First-principles data

Mo2S3Se3W (Cm); optB86b-vdW; hole eff. mass (directional harmonic avg.): 0.758 m_e
AsCdSe3 (R-3); r²SCAN+D3(BJ); CBM effective mass: 0.20 m_e
C4Nb3Ta (Pm-3m), neutral tantalum vacancy (V_Ta), 32-atom cell; PBE; mean radial shift ⟨Δr⟩ of the defect's first neighbours (negative if inward): 0.025 angstrom; largest host-atom relaxation distance: 0.068 angstrom
In2CS (R3m); RPBE; calculated ε(lowest unoccupied) − ε(highest occupied): 0.000 eV
As4GaIn5P2 (Pm); PBE; unit-cell parameter a: 7.407 angstrom; cell parameter along the b axis: 4.261 angstrom; cell parameter along the c axis: 10.47 angstrom; mass density: 5.051 g/cc; mean distance to the closest neighbouring atom: 2.579 angstrom; cell angle beta (conventional cell): 90.03 degrees
(100) beta-gallium sesquioxide surface (C2/m), 17.9 Å film; PBEsol; calculated electronic band gap: 2.20 eV; vs lab value: bulk Ga2O3 (β, C2/m): optical gap 4.7 eV (single crystal, (100) face, UV transmission)
AsBiSe2Te (R3m), isolated sheet, 1 layer; PBE+D3(BJ) (remark: doubtful); IP: 5.77 eV
9R elemental lithium; PBEsol; unit-cell parameter a: 3.048 angstrom; cell parameter along the c axis: 22.45 angstrom; mass density: 0.574 g/cc; mean distance to the closest neighbouring atom: 3.048 angstrom; separation of the closest pair of atoms: 3.048 angstrom; vs lab value: a = 3.101, c = 22.765 Å (20 K, diffraction); Li (Im-3m): density 0.534 g/cm³ (specific gravity)